Compound; Symmetry; Case; Method; Remark; Result; observed
Cs₉K₃Mn₂W₄O₂₄; #1; neutral oxygen vacancy, in the oxygen-rich limit; r2SCAN+U; -; formation enthalpy 1.73 eV; -
AgMgAlTe3; C2221; -; HSE; -; theoretical minimum direct band gap 2.42 eV; -
KZnScSeS₂; #36; substitutional phosphorus on the sulfur site; the study of a defect (r2SCAN, along one configuration coordinate); -; "FWHM of the defect emission band at 300 K 0.42 eV; Huang-Rhys factor of the defect 20.2"; -
γ-Ge₃N₄; -; -; r2SCANh; -; "theoretical minimum direct band gap 3.47 eV; theoretical band gap in the presence of spin-orbit coupling 3.41 eV; ρ_calc 6.64 g/cm^3; E_hull (compound itself excluded from the hull) 118 meV atom⁻¹"; density = 6.57 g/cm³ (γ, spinel)
Nb₅Co; #65; (101) face, NSP calculation; r²SCAN; -; workfunction 3.76 eV; -
LuCoAl; Pnma; (101) surface; RPBE; -; N adsorption energy (RPBE) -1.30 eV; -
RaCaSiO4; Pnma; -; an estimate of Ce³⁺'s light (PBEsol ΔSCF and a learned potential's force constants); -; "estimated Ce³⁺ Stokes shift 0.40 eV; estimated bandwidth of each component of the Ce³⁺ emission doublet at 300 K 260 meV"; -
Ca₂CdAs₂; #36; neutral cadmium vacancy, in the cadmium-rich limit; r²SCAN; -; formation enthalpy 2.23 eV; -
Rh₂Pd₂HgGa₃; #123; -; r²SCAN; -; V/N 14.8 Å3/atom; -
Bi3PtGe2O11; Pnnn; -; r²SCAN; -; "ρ_calc 9.59 g/cm^3; E_hull (compound itself excluded from the hull) 34 meV atom⁻¹; energy of cohesion 4.35 eV/atom; N(EF) 0.26 per eV per atom"; -
LiNiAlO4; P4122; Co on Ni's site; the study of a defect (r2SCAN, along one configuration coordinate); -; "room-temperature linewidth of the acceptor emission band 0.41 eV; Huang-Rhys factor of the defect 6.2"; -
Sr₂Ca₂YbC₃P₂; #62; -; r²SCAN; -; "ρ_calc 4.30 g/cm^3; E_hull (compound itself excluded from the hull) 60 meV atom⁻¹; energy of cohesion 4.69 eV/atom"; -
RbZn₂GaSe₃S; #15; -; r²SCAN; -; magnetic moment per atom 0.00 Bohr magnetons per atom; -
Cs₂Nb₃Se₆; #193; -; r²SCAN; -; magnetic moment per atom 0.00 Bohr magnetons per atom; -
SmInS2; R-3m; -; HSE06 with spin-orbit coupling where it matters, averaged at 300 K, over all directions; without spin-orbit coupling; HSE06 mean hole effective mass mh* 0.31 m_e; -
CaCoAlO4; Pnma; -; r²SCAN; -; bulk elastic modulus 208 GPa; -
Li₇Zn₈N₈; #216; -; r²SCAN; -; magnetic moment per atom 0.00 Bohr magnetons per atom; -
LiNiAl₂; #194; (101̄0) face, NSP calculation; r²SCAN; -; workfunction 3.36 eV; -
CdB₂O₄; #56; -; HSE; -; theoretical bandgap 5.29 eV; -
LiCuAl; P-3m1; -; r²SCAN; -; "ρ_calc 3.99 g/cm^3; energy of cohesion 3.16 eV/atom; N(EF) 0.215 per eV per atom"; -
Na₄MoO₄Te; #111; (101) face, against: GaAs; band alignment (HSE06, as a correction to r2SCAN+rVV10); -; "conduction-band discontinuity with respect to GaAs (HSE06 hybrid functional, lowest-energy surface) 2.10 eV; hybrid-functional (HSE06) hole barrier ΔEv from GaAs for the most stable surface -0.56 eV; lower of the HSE06 electron and hole injection barriers from GaAs -0.56 eV"; -
SnGe9; P2/c; (211) surface; r2SCAN+rVV10; perhaps lowered by a distortion; E_surf 1.19 J/m2; -
SrLa₆ThZr₆N₁₄; #148; (101̄1) face; r²SCAN; -; E_surf 1.09 J/m2; -
LiCuZnGeS₄; #82; -; HSE; -; theoretical bandgap 2.69 eV; -
Ti4CuAu3; Amm2; -; r²SCAN; -; V/N 16.3 Å3/atom; -
VRu3; P21/m; -; r²SCAN; -; magnetic moment per atom 0.00 Bohr magnetons per atom; -
Ba₂SnS₄; #14; -; G0W0 with the Bethe-Salpeter equation (from r2SCAN); -; "theoretical Eg^opt (G0W0+BSE) 3.25 eV; lowest direct excitonic transition energy from G₀W₀ and the Bethe–Salpeter equation 3.25 eV; theoretical excitonic binding energy entering the optical bandgap 0.32 eV"; -
Nb₄O₉(O₂); #1; -; r²SCAN; -; formation energy -2.60 eV/atom; -
K₂Hf₄Zr₂C₃O₆; #12; compare: mixture; GGA-PBEsol; -; "PBEsol equilibrium volume 14.19 Å3/atom; energy of formation ΔEf (GGA-PBEsol) -2.203 eV/atom"; -
Y₂CdF₈; #14; -; r²SCAN; -; magnetic moment per atom 0.00 Bohr magnetons per atom; -
Tl₂Co₅O₁₀; #2; -; r²SCAN; -; "ρ_calc 6.56 g/cm^3; E_hull (compound itself excluded from the hull) 16 meV atom⁻¹; energy of cohesion 4.47 eV/atom"; -
ordered NiGe₀.₁₂₅Si₀.₈₇₅; #2; (011̄) face, NSP calculation; r²SCAN; -; E_surf 1.84 J/m2; -